Computed values

Calculations on Mn₄GaPb₃ [R3] with mBEEF yield a computed band gap of 0.00 eV.
With LDA, we obtain for C₆Br₄O₆Ru₂ [C2/m] a computed band gap of 2.12 eV.
With GGA-PBEsol, we obtain for Cd₅BeS₅Te [P3m1] a computed band gap of 0.00 eV.
Calculations on Fe₂InSi [P4/mmm] (AFM, alternating (100) planes) with HISS yield a computed band gap of 0.00 eV.
With GW (G₀W₀@PBE), we obtain for BaSrO2 [P-6m2] (+2% uniaxial strain along [11-20]) a computed band gap of 3.99 eV.
Calculations on C₂₂H₈NiO₆S₁₂ [P2₁/c] with r2SCAN+D3(BJ) yield a computed band gap of 0.60 eV.
With r²SCAN, we obtain for Pb3ZnS4 [Pmn21] a computed band gap of 1.27 eV.
With N12, we obtain for Ge₆SiC [P3m1] (under biaxial strain of -3.6% in the (0001) plane) a computed band gap of 0.00 eV.
With HSE, we obtain for Nb₄W₂CoAg [R3̄m] a computed band gap of 0.00 eV.
With TPSS, we obtain for BeHg₃Te₃S [R3m] a computed band gap of 0.44 eV.
Calculations on Ge4SPoTe2 [Fmm2] (+2.4% biaxial strain in the (001) plane, other dimensions held) with HSE yield a computed band gap of 0.55 eV.
Calculations on C40H24S2 [P-1] with HSE06+D3(BJ) yield a computed band gap of 1.26 eV. Measurements on C40H24S2 (P-1) find an optical gap of 1.81 eV (film, UV-vis absorption onset).
Calculations on Bi₂GeO₅ [Cmc2₁] (under biaxial strain of +1.5% in the (001) plane) with EV93 yield a computed band gap of 3.01 eV. Measurements on Bi2GeO5 (orthorhombic, Cmc21) find an optical gap of 3.35 eV (powder, nanostructure, from absorption edge near 370 nm, nanosheet microflowers, UV-vis diffuse reflectance).
With SCAN, we obtain for PdIn₂ [Fm3̄m] a computed band gap of 0.00 eV.
With AM05, we obtain for Ba2CaMoO6 [C2/m] a computed band gap of 2.30 eV.
Calculations on C₄H₄N₂O₃ [P1̄] (pressure: 1.5 GPa) with MGGAC yield a computed band gap of 3.05 eV.
With HSEsol, we obtain for La3Mg4Lu [P4/mmm] a computed band gap of 0.00 eV.
Calculations on Pb₂SnZr₃O₉ [Cmmm] with GW (G₀W₀@r2SCAN) yield a computed band gap of 2.81 eV.
With GGA-PBEsol, we obtain for Sc₃In₃Sb₂Se₄ [P1̄] a computed band gap of 0.00 eV.
With HSE06+D3, we obtain for C₂H₆O₆ [P2₁/c] (pressure: 1.5 GPa) a computed band gap of 5.47 eV.
With M06-HF, we obtain for Mg2C [Fm-3m] (-1% uniaxial strain along [111]) a computed band gap of 5.29 eV.
Calculations on gold(III) chloride [P2₁/c] (uniaxial strain ε = -1.5% along [100]) with LDA yield a computed band gap of 1.15 eV.
With r2SCAN+D3(BJ), we obtain for Ga₂S₂Te [R3̄m] (under biaxial strain of -3% in the (0001) plane) a computed band gap of 0.00 eV.
Calculations on InGa₅AsSb₅ [P3m1] (uniaxial strain ε = +1.2% along [0001]) with r2SCAN-L (remark: doubtful: the gap is so narrow that the bands may be crossed or inverted) yield a computed band gap of 0.02 eV.